Calculated properties

The (101) surface of LiPd2ScTe2 (space group I-42d) was studied in r2SCAN+rVV10, where its surface energy equals 0.9 J/m2.

Within r²SCAN, monoclinic AlF3 (space group P21/m) (remark: with most of the surface rearranged) is found to have a mean surface energy of the equilibrium shape of 0.79 J/m², a share of the equilibrium shape on its main form of face of 40 %, a flatness of the equilibrium shape of 1.24, an elongation of the equilibrium shape of 1.28, a sphericity of the equilibrium shape of 0.86 and a formation energy of a 5 nm particle of -3.760 eV per atom.

Within r²SCAN, orthorhombic InPO4 (space group Pmn21) is found to have a volume of 12 Å³/atom. When InPO4 (Cmcm) is measured, the volume is 11.75 Å³/atom (diffraction).

rhombohedral CdNiPt3O8 (space group R-3m) (ion: Cu, by: interstitial, directions: 1) was studied in a learned potential (on structures that it relaxed and DFT didn't), where its migration barrier for interstitial Cu along the easiest path, by a learned potential equals 1.44 eV.

tetragonal Zr31RuO64 (space group P-42m) was studied in r²SCAN, where its volume equals 11 Å³/atom.

Within r2SCAN+rVV10, Pd4Pt2Au3Bi (space group P4mm) is found to have a bulk modulus of 178 GPa.

The (02-21) surface of Mg8Rh3IrCu12 (space group R-3m) was studied in r²SCAN, where its adsorption energy of whole CH4 in r2SCAN equals -0.09 eV.

Within r2SCAN+rVV10, orthorhombic Cs2SiSb2 (space group Ibam) is found to have a volume of 42 Å³/atom.